Computed values

PET-OMat-S (machine-learned potential) gives Li₂ZnIn₂Se₄S in No. 8 (remark: without LO-TO splitting) a maximum zone-center phonon frequency (no LO-TO splitting) of 365 1/cm.

r2SCAN gives SrAu₂MgSn in No. 119 (in the SrAu₂ZnSn lattice) a ρ0 × λ (∥ c) of 17.10 10⁻¹⁶ Ω m².

PBEsol predicts that Pt2B in P63/mmc (+0.75% biaxial strain in the (0001) plane) has a cell volume per atom of 13 Å^3/atom.

PBEsol predicts that Ca₂CuPtN in No. 123 (remark: without LO-TO splitting) has a maximum zone-center phonon frequency (no LO-TO splitting) of 741 1/cm.

B3LYP predicts that Li₂PtO₃ in No. 12 (ε = +2.25% along [100], all other strain components zero) has a calculated electronic band gap of 4.0 eV. As measured, unstrained Li2PtO3 (C2/m) has a band gap of 2.3 eV (UV-visible reflectance).

PBEsol+D3(BJ) gives CaAgAl6 in P4/mmm (remark: doubtful: it includes the strain energy of another functional's geometry) a formation enthalpy of -0.1 eV/atom.

vdW-DF2 gives Ca₂HfZrSb₄ in No. 10 a cell volume per atom of 30 Å^3/atom.

SevenNet-0 (machine-learned potential) predicts that TiHf₂Ge₆ in No. 21 has a VRH shear modulus G of 42.46 GPa, a Young's modulus (Voigt–Reuss–Hill average) of 111.9 GPa, a highest Gamma-point phonon wavenumber of the calculated cell of 219.0 1/cm, a Poisson's ratio (Voigt–Reuss–Hill average) of 0.317, a polycrystalline longitudinal sound velocity of 4.195 km s⁻¹ and a transverse elastic wave velocity in the polycrystal of 2.170 km s⁻¹.